NbVSe4 [P-6m2]; r2SCAN meta-GGA; volume: 22.5 Å^3/atom
GeSbH4Cl3 [R3m]; r2SCAN+D4; volume: 23.8 Å^3/atom
AcCoO3 [Pm-3m]; r2SCAN meta-GGA; volume: 11.8 Å^3/atom
BaCaAuCl2F3 [Cmme]; r2SCAN meta-GGA; volume: 20.7 Å^3/atom
CuF6 [R-3]; r2SCAN meta-GGA; volume: 12.3 Å^3/atom
low-cristobalite AlPO4; DFT (PBE); volume: 15.8 Å^3/atom; vs measured: AlPO4 (P3121): volume = 12.86 Å³/atom (diffraction)
CsMnSb [P4/nmm]; DFT (PBE); volume: 34.9 Å^3/atom
Rb3Pd2H3 [I4/mmm]; r2SCAN meta-GGA; volume: 22.9 Å^3/atom
Zn2SiS4 [I-42m]; r2SCAN+rVV10; volume: 20.3 Å^3/atom
CaMn4O5 [R-3m]; r2SCAN+U; volume: 11.5 Å^3/atom
VWO4 [I41md]; r2SCAN+U; volume: 10.9 Å^3/atom
Bi3O3(OH)S [Cmc21]; r2SCAN+rVV10; volume: 15.2 Å^3/atom
Rb2Au2Sb [P-3m1]; r2SCAN meta-GGA; volume: 34.7 Å^3/atom
Pb2SnF6 [Cmcm]; DFT (PBE); volume: 18.9 Å^3/atom
Na2NiCl4 [Cmmm]; r2SCAN+U; volume: 23.3 Å^3/atom
Ni4BeAl2Si3 [P3m1]; DFT (PBEsol); volume: 12.1 Å^3/atom